| compound | symmetry | system | functional | result | experiment |
|---|---|---|---|---|---|
| GaSn | Imm2 | +2% biaxial strain in the (001) plane | DFT (PBE) | cell length a 5.587 Å; cell parameter along the b axis 17.01 Å; lattice parameter c 3.076 Å; crystal density 6.421 g/cc; ⟨dNN⟩ 2.877 Å; distance from gallium to the closest atom in its first coordination shell 2.784 Å | - |
| BaMnSb₂ | I4/mmm | +1% biaxial strain in the (001) plane | DFT (PBEsol) | cell length a 4.422 Å; lattice parameter c 23.77 Å; crystal density 6.229 g/cc; ⟨dNN⟩ 3.008 Å; distance from manganese to the closest atom in its first coordination shell 2.691 Å; longest Mn bond length in the first coordination shell 2.691 Å | unstrained BaMnSb2 (I4/mmm): a = 4.53, c = 24.34 Å (diffraction) |
| In₂GaPAs₂ | Imm2 | - | DFT (PBE) | cell length a 4.195 Å; cell parameter along the b axis 12.66 Å; lattice parameter c 5.973 Å; crystal density 5.026 g/cc; ⟨dNN⟩ 2.511 Å | - |
| TaW5 | P2/m | - | DFT-LDA | cell length a 2.737 Å; cell parameter along the b axis 4.466 Å; lattice parameter c 7.733 Å; crystal density 19.33 g/cc; ⟨dNN⟩ 2.709 Å; lattice angle β of the conventional cell 90.07 deg | - |
| AuCuSb | Pmm2 | -1.5% biaxial strain in the (001) plane | DFT (PBEsol) | cell length a 3.990 Å; cell parameter along the b axis 4.147 Å; lattice parameter c 6.585 Å; crystal density 11.65 g/cc; ⟨dNN⟩ 2.681 Å; distance from gold to the closest atom in its first coordination shell 2.628 Å | - |
| TaNb₅N₆ | P6̄m2 | at 10 GPa | DFT (PBE) | cell length a 2.952 Å; lattice parameter c 16.55 Å; crystal density 9.696 g/cc; ⟨dNN⟩ 2.191 Å; distance from niobium to the closest atom in its first coordination shell 2.189 Å; longest Nb bond length in the first coordination shell 2.201 Å | - |
| Ba₃FeN₃ | P6₃/m | - | DFT (PBEsol) | cell length a 7.961 Å; lattice parameter c 5.577 Å; crystal density 5.531 g/cc; ⟨dNN⟩ 2.188 Å; distance from iron to the closest atom in its first coordination shell 1.722 Å; longest Fe bond length in the first coordination shell 1.722 Å | - |
| RuCo3Si8 | R-3m | at 4 GPa | r2SCAN meta-GGA | cell length a 3.730 Å; lattice parameter c 38.29 Å; crystal density 5.426 g/cc; ⟨dNN⟩ 2.276 Å; distance from silicon to the closest atom in its first coordination shell 2.220 Å; longest Si bond length in the first coordination shell 2.672 Å | - |